DFT results

r2SCAN+rVV10 gives the (1 0 1) face of Al2SeS2 (I41md, no. 109) (remark: may be polar) a surface formation energy of 0.7 J/m2.
DFT (r2SCAN) gives molybdenum (Mo) (Im-3m, no. 229) a volume of 16 Å³ per atom. Measurements on it find a volume of 15.58 Å³/atom (diffraction).